Calculated properties

PBEsol run on cubic mercury telluride (F-43m), pressure: 4 GPa finished: G_VRH = 12.27 GPa, Hill Young's modulus EH = 34.52 GPa, C11 = 70.23 GPa, C12 = 57.37 GPa, C44 = 18.89 GPa, ν (Hill average) = 0.407 [experiment: HgTe (F-43m) at ambient pressure: shear modulus = 14.7 GPa, Young's modulus = 39.4 GPa (290 K, Hill average from single-crystal stiffnesses), C12 = 41.5 GPa, Poisson's ratio = 0.344 (isotropic average of measured elastic constants); HgTe (zincblende, F-43m) at ambient pressure: C11 = 54.8 GPa (290 K), C44 = 20.5 GPa (300 K)]
RPA@PBEsol run on Ir2CuAl (Fm-3m) (remark: doubtful: it includes the strain energy of another functional's geometry) finished: ΔHf = -0.4 eV/atom
LDA (VWN) run on Sr₂CdO₃ (I4/mmm) (remark: doubtful) finished: hole effective mass mh* harmonically averaged over directions = 1.220 mₑ
PET-MAD-S 1.6 (machine-learned potential) run on Na2AgF3 (Immm) finished: G_VRH = 20.88 GPa, Hill Young's modulus EH = 55.72 GPa, ν (Hill average) = 0.334, aggregate compressional wave velocity VP = 4.358 km/s, polycrystalline shear wave velocity = 2.175 km/s, elastic Debye temperature θD = 307.2 K
r2SCAN run on MgCdZnS₃ (R3m), +2% uniaxial strain parallel to [11-20] (remark: without LO-TO splitting) finished: highest-frequency Γ mode without LO–TO splitting = 362 cm⁻¹
optB88-vdW run on ScPd₂Cu (I4/mmm) finished: mean atomic volume = 15 A^3/atom
PBEsol+U run on K5CuO4 (C2/m) finished: calculated minimum direct band gap = 1.049 eV
RPA@r2SCAN run on NaLiTiF₆ (P312) finished: mixing enthalpy with respect to P-31m Li₂TiF₆ and P-31m Na₂TiF₆ = 19.32 meV atom⁻¹